Simulation summary

1. 2H-indium monoarsenide, Cr_{In} defect, 1 in 18: DFT-r2SCAN substitution energy 1.3 eV
2. monoclinic Nb5TiC6 in C2/m, #12, neutral V_{Nb} defect (site 3 of 3), 36-atom cell, from the pure elements: DFT-r2SCAN (remark: doubtful) formation energy 5.0 eV
3. (010) monoclinic Y6GeTe3Se2 surface in C2/m, #12, 6.2 Å film: DFT-HSE06 density of states within about 0.2 eV of the Fermi level 0.358 states/eV per atom
4. rhombohedral Ti3Pd4 in R-3, #148, neutral V_{Pd} defect (14-fold site), 28-atom cell, Ti-rich: DFT-PBEsol formation energy 0.8 eV
5. tetragonal BaZrN2 in I-42d, #122, C_{N} defect, 6.25% C: DFT-HSE06 calculated widest gap near the Fermi level 1.488 eV, calculated gap between filled and empty levels 0.989 eV, net spin moment of the cell 1 μB, largest spin moment on one atom 0.303 μB; vs measured: undoped BaZrN2 (P4/nmm): band gap = 1.97 eV (polycrystal, optical absorption edge)
6. Pb3S2Se in P4/mmm, Sb substituting for Pb (next to 5 S and 1 Se), 1 in 12: GAM (remark: doubtful: it includes the strain energy of another functional's geometry) substitution energy 1.2 eV
7. (11-20) hexagonal V4AuAsN2 surface in P-6m2, #187, 6.0 Å film: DFT-r2SCAN work function 4.3 eV
8. Ca5Ag in P4/mmm, (110) surface, 8.0 Å film: DFT-HSE06 calculated band gap 0.0 eV
9. (110) L10 CoNi surface, 5.1 Å film: PBEsol+SOC magnetic moment 1.3 μB per atom
10. rhombohedral Sc4Ag2CuAl in R-3m, #166, neutral Cu_{Al} defect, 32-atom cell, from the pure elements: SevenNet-l3i5 (machine-learned potential) formation energy 0.5 eV
11. MnPd14Au in P4/mmm: DFT-PBEsol density of states within about 0.4 eV of the Fermi level 1.418 states/eV per atom, spin polarisation near the Fermi level 5.58 %, largest spin moment on one atom 3.977 μB
12. trigonal Ti3VAl2N2 in P3m1, #156: DFT-r2SCAN volume 13 Å³ per atom